LaMnSi in No. 129 by SevenNet-0 (machine-learned potential) → mean atomic volume 20.7 Å³ per atom
EuGe2-type BaSi2, (10-10) biaxial strain, ε = +1.5% by DFT-HSE06 → mean atomic volume 26.0 Å³ per atom [experimental value: unstrained BaSi2 (P-3m1): volume 25.20 Å³/atom (diffraction)]
wurtz-stannite AgCd2GaSe4 by MACE-MPA-0 (machine-learned potential) → mean atomic volume 28.1 Å³ per atom
Ga3AlN2As2 in No. 35 by DFT-PBEsol → mean atomic volume 16.2 Å³ per atom
Sc2PN in No. 166 by DFT (LDA) → mean atomic volume 13.9 Å³ per atom
ScNbS4 in C2/m by DFT-r2SCAN → mean atomic volume 24.7 Å³ per atom
tetragonal MoGe2, uniaxial [100] strain of -2.4% by rSCAN → mean atomic volume 14.9 Å³ per atom [experimental value: unstrained MoGe2 (Pnma): volume 15.65 Å³/atom (diffraction)]
ScAl5N6 in No. 156 by PET-OMAD-S (machine-learned potential) → mean atomic volume 11.1 Å³ per atom